Benchmark for stillwellite-type BaBPO5

Volume
- calculated, r2SCAN: 12.86 Å³/atom
- experiment: 12.77 Å³/atom (diffraction)
- experiment: 12.92 Å³/atom (diffraction)

Lattice constant a
- calculated, HSE06: 7.134 Å
- experiment: 7.133 Å (diffraction)
- experiment: 7.114 Å (diffraction)
- experiment: 7.109 Å (diffraction)

Lattice constant c
- calculated, HSE06: 6.991 Å
- experiment: 6.993 Å (diffraction)
- experiment: 6.99 Å (hexagonal)
- experiment: 6.989 Å (diffraction)